## NbOCl₃ (#136)
rev-vdW-DF2 results
volume: 22.7 Å³/atom
measured: volume = 23.40 Å³/atom (diffraction)

## TlInSe₃ (#160)
LDA results
theoretical band gap: 0.00 eV

## delafossite AgAlO₂ (#166)
PBEsol+D3 results
elastic constant C33: 522.5 GPa
elastic constant C44: 2.56 GPa
Poisson's ratio (Hill average): 0.376

## Fe₇CoPtNi₅ (#99)
PET-OMat-S (machine-learned potential) results
shear modulus (Hill average): 90.59 GPa
Young's modulus (Hill average): 221.1 GPa
elastic constant C11: 292.9 GPa
elastic constant C12: -7.58 GPa
elastic constant C13: 100.7 GPa
elastic constant C33: 215.0 GPa

## Ni₂Cu₂InGa (#187)
MACE-MPA-0 (machine-learned potential) results
bulk modulus: 134 GPa

## rutile-type ZrO₂
PBEsol results
theoretical smallest direct gap: 3.587 eV
measured: ZrO2 (monoclinic, P21/c): smallest direct gap = 5.3 eV (electron energy loss spectroscopy)

## Ga₂PAs (#31)
r²SCAN results
density: 4.748 g/cm³
mean distance to the nearest neighbour: 2.381 Å
lattice constant a: 3.932 Å
lattice constant b: 7.867 Å
lattice constant c: 5.548 Å
mean distance from the Ga site to its 4 nearest neighbours: 2.407 Å

## Ni₆Si₂Ge (#174), pressure: 5 GPa
PBEsol results
density: 8.272 g/cm³
mean distance to the nearest neighbour: 2.315 Å
shortest distance from Ni to its first shell of neighbours: 2.273 Å
change in volume: -2.495 %